First-principles data

compound & space group & functional & remark & result & observed \\
\hline
Cs3K2NaSb2 & Pmc21 & DFT (PBE) & - & calculated smallest direct gap 0.35 eV & - \\
RbFe$_2$Cl$_6$ (rubidium iron chloride) & P3m1 & r²SCAN+U & - & calculated smallest direct gap 1.09 eV & - \\
thallous arsenate & I$\bar{4}$2m & r²SCANh & - & calculated smallest direct gap 2.33 eV; D$_{calc}$ 7.85 g/cm³; signed distance to the hull of all other phases (positive above) 110 meV atom⁻¹ & - \\
Ba2 Bi2 O2 Te3 & C2/m & HSE06 hybrid DFT & - & calculated smallest direct gap 1.75 eV & - \\
NaLiSnS2 & P4/nmm & HSEsol & - & calculated smallest direct gap 1.06 eV; D$_{calc}$ 3.50 g/cm³; signed distance to the hull of all other phases (positive above) 81 meV atom⁻¹ & - \\
caesium lithium sulphate & P4/nbm & HSE06 hybrid DFT & - & calculated smallest direct gap 7.02 eV & - \\
Rb$_2$Hg$_3$Te$_4$ (rubidium mercury telluride) & Ibam & HSE06 hybrid DFT & - & calculated smallest direct gap 1.98 eV & - \\
lithium metaphosphate & C2/c & HSE06 hybrid DFT & - & calculated smallest direct gap 8.19 eV & - \\
CsAgP$_2$ (cesium silver phosphide) & C2/m & HSE06 hybrid DFT & - & calculated smallest direct gap 1.59 eV & - \\
B2SO6 & P43212 & PBE0 & - & calculated smallest direct gap 9.33 eV; D$_{calc}$ 2.60 g/cm³; signed distance to the hull of all other phases (positive above) 98 meV atom⁻¹ & - \\
Al1 C2 Li1 O6 & C2/c & HSE06 hybrid DFT & - & calculated smallest direct gap 7.04 eV & - \\
S7 Sn1 Sr3 Te1 & R3c & r²SCANh & - & calculated smallest direct gap 3.30 eV; calculated E$_g$^SOC 3.28 eV; D$_{calc}$ 3.19 g/cm³; signed distance to the hull of all other phases (positive above) 83 meV atom⁻¹ & - \\
CuZrF6 & I4/m & r2SCAN meta-GGA & - & calculated smallest direct gap 1.08 eV & - \\
KAcSiS4 & P21/m & HSEsol & - & calculated smallest direct gap 3.71 eV; D$_{calc}$ 3.79 g/cm³; signed distance to the hull of all other phases (positive above) -39 meV atom⁻¹ & - \\
PrNdN$_2$ (praseodymium neodymium nitride) & R$\bar{3}$m & HSE06 hybrid DFT & 4f levels left out & calculated smallest direct gap 0.58 eV & - \\
Br1 I2 O1 P1 & C2/m & HSE06 hybrid DFT & - & calculated smallest direct gap 3.29 eV & - \\
LiCu$_3$S$_2$ (lithium copper sulfide) & Ibam & r²SCANh & - & calculated smallest direct gap 1.95 eV; D$_{calc}$ 4.04 g/cm³; signed distance to the hull of all other phases (positive above) 28 meV atom⁻¹ & - \\
Ruddlesden-Popper Ba$_2$ZrO$_4$ & - & HSE06 hybrid DFT & - & calculated smallest direct gap 4.79 eV & - \\
Cs$_3$TaS$_4$ (cesium tantalum sulfide) & I$\bar{4}$3m & HSE06 hybrid DFT & - & calculated smallest direct gap 3.68 eV; calculated E$_g$^SOC 3.66 eV; D$_{calc}$ 3.83 g/cm³; signed distance to the hull of all other phases (positive above) 59 meV atom⁻¹ & - \\
Os1 P4 Si2 & Cmc2$_1$ & HSE06 hybrid DFT & - & calculated smallest direct gap 1.26 eV & - \\
anti-K2NiF4-type Ca$_4$Sb$_2$O & - & HSE06 hybrid DFT & - & calculated smallest direct gap 1.86 eV & - \\
Be1 F7 Si1 Tl1 & P3m1 & r²SCAN0 & - & calculated smallest direct gap 7.79 eV; calculated E$_g$^SOC 7.42 eV; D$_{calc}$ 4.21 g/cm³; signed distance to the hull of all other phases (positive above) 71 meV atom⁻¹ & - \\
CsRbKTe$_3$ (cesium rubidium potassium telluride) & Amm2 & HSE06 hybrid DFT & - & calculated smallest direct gap 1.65 eV & - \\
Ba$_3$Ti$_2$Tc$_2$O$_{11}$ (barium titanium technetium oxide) & Cmm2 & r²SCAN+U & - & calculated smallest direct gap 1.43 eV & - \\
NaCuZnS$_2$ (sodium copper zinc sulfide) & P3m1 & HSEsol & - & calculated smallest direct gap 1.39 eV; D$_{calc}$ 4.03 g/cm³; signed distance to the hull of all other phases (positive above) 9 meV atom⁻¹ & - \\
barium titanium trisulfide & Cc & r²SCAN+rVV10 & - & calculated smallest direct gap 0.08 eV & BaTiS3 (quasi-1D hexagonal, P63cm): band gap = 0.35 eV (polarised infrared transmission) \\
Na$_5$CrCl$_8$ (sodium chromium chloride) & Cmmm & r²SCAN+U+rVV10 & - & calculated smallest direct gap 3.12 eV & - \\
AcCuMgSe3 & Cmcm & HSE06 hybrid DFT & - & calculated smallest direct gap 2.30 eV; D$_{calc}$ 6.66 g/cm³ & - \\
Li$_5$Mn$_4$O$_{10}$ (lithium manganese oxide) & C2 & r²SCAN+U & - & calculated smallest direct gap 0.84 eV & - \\
AcAlCl$_6$ (actinium aluminum chloride) & C2 & HSE06 hybrid DFT & - & calculated smallest direct gap 6.58 eV & - \\
KCaBi intermetallic & P6$_3$/mmc & r²SCAN+rVV10 & - & calculated smallest direct gap 0.46 eV & - \\
AuSiAs & R3m & HSE06 hybrid DFT & - & calculated smallest direct gap 1.92 eV & - \\